Calculated properties

Experiment gives unstrained ZrAl (Cmcm) a band gap of 0 eV (metallic, no gap). Calculations on ZrAl (space group Cmcm) (on the lattice of ZrSi) with WC yield a calculated energy gap of 0.00 eV.
Calculations on CaCuAl (space group P-62m) with PBEsol yield a density of states N(E) averaged over approximately E_F ± 0.2 eV of 0.540 states/eV per atom, a G_VRH of 34.92 GPa, a polycrystalline Young's modulus (Hill) of 88.21 GPa, a C11 of 101.2 GPa, a C12 of 37.16 GPa and a C13 of 45.60 GPa.
Calculations on In4NP2Bi (space group Pmm2) with PBEsol (remark: doubtful: differences from other cells or methods may come from unequal k-meshes, smearings or other settings; without LO-TO splitting) yield a highest optical phonon frequency at Γ of 410 cm^-1.
With PBEsol+SOC, we obtain for MgTiSe3 (space group R-3) an average volume per atom of 21.7 Å³ per atom.
Calculations on Ti6In2CN (space group Fm-3m) with PBEsol yield an aggregate compressional wave velocity V_P of 6.564 km s⁻¹, a v_t (polycrystal) of 3.537 km s⁻¹ and a Debye temperature derived from elastic moduli of 481.6 K.
With HSE06, we obtain for In4PAsSb2 (space group Amm2) (remark: without LO-TO splitting) a highest optical phonon frequency at Γ of 285 cm^-1.
Calculations on BaSrNBr (space group R3m) with r2SCAN yield a heat of formation of -1.55 eV/atom.
Calculations on Y2N (space group R-3m) with PBEsol yield a ρλ perpendicular to the c-axis of 12.10 10⁻¹⁶ Ω m² and a ρ × λ parallel to the c axis of 40.07 10⁻¹⁶ Ω m².
Experiment gives CdTe (P63mc) a band gap of 1.47 eV (film, UV-Vis absorption). With MS1, we obtain for wurtzite CdTe (+1.5% biaxial strain in the (11-20) plane) a calculated min. direct gap of 0.809 eV.
With LDA+SOC, we obtain for Zr2Cd (space group I4/mmm) a calculated energy gap of 0.00 eV.
Calculations on MgAu2O4 (space group I4_1/a) with PBEsol yield an average volume per atom of 11.7 Å³ per atom.
Calculations on Y2RhNi (space group P4/mmm) with PBEsol (remark: without LO-TO splitting) yield a highest optical phonon frequency at Γ of 204 cm^-1.
Calculations on RbCaSbI6 (space group P312) (+1.5% biaxial strain in the (0001) plane, other dimensions held) with SG4 (remark: without LO-TO splitting) yield a highest optical phonon frequency at Γ of 183 cm^-1.
Calculations on Nb2MoIr (space group Fm-3m) with PET-OMAD-S (machine-learned potential) yield a compression modulus of 233 GPa.
With HSE06, we obtain for VRh2Pt (space group Ama2) a heat of formation of -0.52 eV/atom.
Calculations on Cd2Hg2SSe2Te (space group Amm2) with PBEsol yield a lowest ω_opt(Γ) (< 0 if imaginary) of 16.64 cm^-1.